When rhombohedral cobalt rhodium oxide CoRhO3 (R3c, #161) is calculated with HSE, the computed minimum direct band gap is 2.51 eV.
We ran HSE on SrCaFeNbO6 (Cc) and found that its computed minimum direct band gap is 3.25 eV.
We ran r2SCAN+U+rVV10 on tetragonal silver iron bromide AgFeBr4 (P-42c, #112) and found that its computed minimum direct band gap is 1.79 eV.
When Zn6TeSe4O5(TeO3) (P21) is calculated with r2SCAN+rVV10, the computed minimum direct band gap is 1.62 eV.
We ran HSE on rhombohedral scandium indium fluoride ScInF6 (R-3, #148) and found that its computed minimum direct band gap is 8.37 eV.
When orthorhombic Cs-Mg-In-Sn compound Cs3MgInSn3 (P2_12_12_1, #19) is calculated with HSE, the computed minimum direct band gap is 1.33 eV and the computed band-gap energy (incl. SOC) is 1.26 eV.
When orthorhombic gallium ruthenium oxide GaRuO4 (Pnc2, #30) is calculated with r²SCAN, the computed minimum direct band gap is 0.49 eV.
We ran HSE on TlBaF5 (Pbcm) and found that its computed minimum direct band gap is 4.94 eV.
We ran HSE on LaCu7O12 (Im-3) and found that its computed minimum direct band gap is 1.96 eV, its calculated density is 6.69 g/cm^3 and its signed distance to the hull of all other phases (positive above) is 203 meV/atom.
When spinel ZnSc2S4 is calculated with r2SCAN+rVV10, the computed minimum direct band gap is 0.89 eV. Experiment gives it an optical gap of 2.1 eV (at 300 K, by optical measurement).
We ran r2SCAN+rVV10 on monoclinic SbAsTe2Se (C2/m, #12) and found that its computed minimum direct band gap is 0.59 eV.
We ran r2SCAN+U on orthorhombic Cr2Si5O12 (Cmmm, #65) and found that its computed minimum direct band gap is 3.14 eV.
When marcasite-type NaO2 is calculated with r2SCANh, the computed minimum direct band gap is 2.05 eV, the calculated density is 2.32 g/cm^3 and the signed distance to the hull of all other phases (positive above) is -48 meV/atom. When it is measured, the density is 2.25 g/cm³ (marcasite type (III), below -77 C).
We ran r²SCAN on Fe2Al2Si3 (P-1) and found that its computed minimum direct band gap is 0.40 eV.
We ran r2SCAN+rVV10 on Mo3Te5 (Pm) and found that its computed minimum direct band gap is 0.10 eV.
We ran r2SCAN+U on monoclinic Cu2Ge3O8 (C2/m, #12) and found that its computed minimum direct band gap is 2.08 eV.
When tetragonal silver cadmium aluminum telluride AgCd2AlTe4 (I-42m, #121) is calculated with HSE, the computed minimum direct band gap is 1.83 eV and the computed band-gap energy (incl. SOC) is 1.58 eV.
When monoclinic BaYO(BO3) (P2_1/c, #14) is calculated with HSE, the computed minimum direct band gap is 6.25 eV and the calculated density is 4.96 g/cm^3.
When rhombohedral LiY2ZrON3 (R3m, #160) is calculated with HSE, the computed minimum direct band gap is 3.02 eV and the computed band-gap energy (incl. SOC) is 2.41 eV.
When monoclinic lithium iron oxide Li2FeO3 (C2/m, #12) is calculated with r2SCAN+U, the computed minimum direct band gap is 1.15 eV.
When orthorhombic sodium lanthanum oxide Na5LaO4 (Pmmn, #59) is calculated with r2SCAN0, the computed minimum direct band gap is 4.50 eV, the calculated density is 3.17 g/cm^3 and the signed distance to the hull of all other phases (positive above) is 100 meV/atom.
We ran r2SCAN+U on InAl2TiO6 (Pnnm) and found that its computed minimum direct band gap is 2.24 eV.
When NiAs-type BaO (P6_3/mmc, #194) is calculated with HSE, the computed minimum direct band gap is 3.84 eV. In experiments on BaO (NaCl type, Fm-3m), the smallest direct gap is 3.98 eV (single crystal, 2 K, direct gap at X point).
We ran r2SCAN+U+rVV10 on monoclinic yttrium cobalt tin oxide Y2CoSnO6 (P2_1/m, #11) and found that its computed minimum direct band gap is 2.35 eV.
When tetragonal CrSeI (I4_1md, #109) is calculated with HSE, the computed minimum direct band gap is 1.60 eV.
When orthorhombic yttrium zirconium iridium oxide YZrIrO6 (Pca2_1, #29) is calculated with HSE, the computed minimum direct band gap is 1.78 eV and the calculated density is 7.04 g/cm^3.
We ran HSE on rhombohedral lithium indium telluride LiInTe2 (R-3m, #166) and found that its computed minimum direct band gap is 0.55 eV. Measurements on LiInTe2 (tetragonal, I-42d) find a band gap of 1.5 eV (direct).
When monoclinic barium lanthanum niobium oxide BaLaNbO5 (P2_1/c, #14) is calculated with r²SCAN, the computed minimum direct band gap is 2.34 eV.
When full-Heusler Fe2TiSi is calculated with HSE, the computed minimum direct band gap is 2.11 eV. In experiments on Fe2TiSi (full Heusler L2_1, Fm-3m), the band gap is 0.4 eV (film, 300 K, optical absorption).
We ran r2SCANh on tetragonal barium copper oxide BaCu2O2 (I4_1/amd, #141) and found that its computed minimum direct band gap is 2.34 eV, its calculated density is 5.99 g/cm^3 and its signed distance to the hull of all other phases (positive above) is -20 meV/atom.
When gamma-NaAlO2 is calculated with HSE, the computed minimum direct band gap is 5.53 eV.
When monoclinic bismuth zinc zirconium oxide Bi2ZnZrO6 (P2_1, #4) is calculated with r2SCAN+rVV10, the computed minimum direct band gap is 2.57 eV.